[DFT (LDA)] Fe2CoPt2Ni3 in Pmmm, #47: net magnetic moment μ = 1.26 μB per atom
[DFT (LDA)] W2Ru7Co in P3m1, #156: net magnetic moment μ = 0.03 μB per atom
[DFT-PBEsol] MnReIr8 in P4/m, #83, spins 120° spiral: net magnetic moment μ = 0.00 μB per atom
[DFT-HSE06] Ru2CoNi2Al3 in R3m (remark: doubtful: the run may have ended in a false, metastable or unconverged electronic or spin state): net magnetic moment μ = 0.46 μB per atom
[sX-LDA] BaVO2H in P4/mmm, #123: net magnetic moment μ = 0.40 μB per atom
[DFT (LDA)] Fe2Co5Ni in I4/mmm, #139, -1% uniaxial strain along [001]: net magnetic moment μ = 1.53 μB per atom
[DFT-PBEsol] Ti4CrN4 in I4/m, #87, +1.2% biaxial strain in the (001) plane: net magnetic moment μ = 0.04 μB per atom
[DFT-HSE06] La2Mn2O5 in Pbam, #55: net magnetic moment μ = 0.89 μB per atom
[PBEsol+SOC] Sr2CrTaO6 in P4/mbm, #127, spins alternating (100) planes: net magnetic moment μ = 0.00 μB per atom
[DFT-PBEsol] WCo3 in Pm-3n, #223: net magnetic moment μ = 0.66 μB per atom
[mBEEF] FeCo2Ga in Fm-3m, +1.6% biaxial strain in the (001) plane: net magnetic moment μ = 1.26 μB per atom; vs measured: unstrained FeCo2Ga (Fm-3m): saturation moment per atom 1.26 μB
[DFT-HSE06] Fe3Pt in P4/mmm, #123: net magnetic moment μ = 2.44 μB per atom; vs measured: Fe3Pt (Cu3Au (L1_2) type, ordered, Pm-3m): saturation moment per atom 2.2 μB (extrapolated to 0 K, magnetization)
[optB88-vdW] UAu2Si2 in I4/mmm: net magnetic moment μ = 0.00 μB per atom
[TASK] SrV2O5 in Pmmn: net magnetic moment μ = 0.00 μB per atom
[DFT-HSE06] Mn3Ge in P63/mmc, #194: net magnetic moment μ = 2.47 μB per atom; vs measured: Mn3Ge (D0_22, I4/mmm): saturation moment per atom 0.23 μB (298 K, composition Mn3.4Ge)
[HSEsol] BaIrSiO6 in P312, +6.75% shear strain between [0001] and [11-20]: net magnetic moment μ = 0.33 μB per atom
[DFT-HSE06] Bi3MnFeSb3O14 in R-3m, #166 (remark: not the ground state): net magnetic moment μ = 0.41 μB per atom
[HSE03] Sr3NiNb2O9 in P-3m1, #164: net magnetic moment μ = 0.13 μB per atom
[DFT-HSE06] Eu2STe in P4/mmm, +3% uniaxial strain along [100], other dimensions held: net magnetic moment μ = 3.50 μB per atom
[DFT-PBEsol] Mn2FeCoNi2 in P3m1, on the lattice of Mn2FePtNi2: net magnetic moment μ = 2.08 μB per atom
[SOGGA11] YbFe2O4 in R-3m, #166 (remark: 4f moments left out): net magnetic moment μ = 1.10 μB per atom
[DFT-PBEsol] Mn3STe2 in Imm2, #44 (remark: not the ground state): net magnetic moment μ = 2.39 μB per atom
[DFT-r2SCAN] Co3Pt2Cu in C2/m, -2.25% biaxial strain in the (001) plane: net magnetic moment μ = 1.04 μB per atom
[DFT (LDA)] FePd3 in Pmmn, spins up-up-down-down: net magnetic moment μ = 0.00 μB per atom; vs measured: FePd3 (Pm-3m): saturation moment per atom 1.147 μB (experimental moment per unit cell)
[rev-vdW-DF2] VCrPt2 in P4/mmm, #123 (remark: doubtful: the run may have ended in a false, metastable or unconverged electronic or spin state): net magnetic moment μ = 0.18 μB per atom
[SCAN+rVV10] CoIn3Ni4 in P4/mmm: net magnetic moment μ = 0.32 μB per atom
[DFT-r2SCAN] ordered LaCo2Si0.5Ge0.5N in Amm2, #38, spins ferromagnetic: net magnetic moment μ = 0.48 μB per atom
[PBEsol+SOC] Pt3Mn4Cu in I4/mmm, at 15 GPa (remark: doubtful): net magnetic moment μ = 1.17 μB per atom
[DFT-HSE06] Nd2MnIr4As3 in P-4m2, #115: net magnetic moment μ = 1.04 μB per atom
[MS-PBEl] CaWMnP2 in I-4m2, #119: net magnetic moment μ = 0.49 μB per atom
[DFT-r2SCAN] TiAgF6 in P-1: net magnetic moment μ = 0.12 μB per atom
[HISS] Pt2NiAgCo8 in P2/m, #10: net magnetic moment μ = 1.49 μB per atom